Computed values

According to an estimate of Ce³⁺'s light (r2SCAN+U ΔSCF and a learned potential's force constants), BaO₅SiSr₂ (I4/mcm, No. 140) has a predicted Stokes shift ΔS of the Ce³⁺ activator of 0.43 eV and an estimated FWHM of each of the two Ce³⁺ emission bands at 300 K of 266 meV. At the an estimate of Ce³⁺'s light (PBEsol ΔSCF and a learned potential's force constants) level, GdBS3 (Pna21) shows a predicted Stokes shift ΔS of the Ce³⁺ activator of 0.53 eV and an estimated FWHM of each of the two Ce³⁺ emission bands at 300 K of 282 meV.